DFT results

| formula | space group | case | theory | remark | result | experiment |
|---|---|---|---|---|---|---|
| MoTaO4 | P-42_1m, tetragonal | - | DFT (r2SCAN) | - | cell volume per atom 11.4 Å³ per atom | - |
| LaIrAl5 | P4/mmm, tetragonal | - | hybrid DFT (HSE06) | doubtful: it includes the strain energy of another functional's geometry | heat of formation -0.69 eV/atom | - |
| TaNbMo4 | P-3m1 | - | PET-OMat-S (machine-learned potential) | - | bulk modulus B0 229 GPa | - |
| MgBiO3 | R-3, rhombohedral | - | DFT (PBEsol) | - | heat of formation -1.67 eV/atom | - |
| KInMo2O8 | P-3m1, trigonal | - | DFT (PBEsol) | - | average high-frequency dielectric constant 3.102; mean long-wavelength refractive index 1.761 | - |
| K2RbBiF6 | R3, rhombohedral | +3% biaxial strain in the (11-20) plane | DFT (PBEsol) | - | static dielectric constant 6.7 | - |
| KClF6 | R-3, rhombohedral | +0.75% uniaxial strain along [11-20] | DFT (PBEsol) | - | E(ε) − E(0) 0.035 meV/atom; applied uniaxial stress (σ > 0 for tension) 0.111 GPa | - |
| Mo | R-3m | - | DFT (r2SCAN) | - | cell volume per atom 15.9 Å³ per atom | Mo (Im-3m): volume 15.58 Å³/atom (diffraction) |
| BaCaBiSbO6 | R3, rhombohedral | - | DFT (r2SCAN) | - | a-axis length 5.994 Å; cell length c 14.42 Å; density 6.708 g cm⁻³; ⟨dNN⟩ 2.134 Å | - |
| V2O5 | P-1, triclinic | -2% uniaxial strain along [100] | HSE06+D3(BJ) | - | minimum optical phonon frequency ω_min at the Γ point (imaginary modes negative) 79.70 cm-1 | - |
| Pt2AuAl | P4/mmm | on the lattice of Pt2CuAl | DFT (PBEsol) | - | calculated energy gap 0.00 eV | - |
| TiMo3S2Se6 | P3m1, trigonal | -1.5% biaxial strain in the (0001) plane | r2SCAN+D3(BJ) | - | DOS near EF (about ±0.4 eV) 0.129 states/eV per atom; E(ε) − E(0) 6.561 meV/atom; average in-plane stress (tensile positive) -3.583 GPa | - |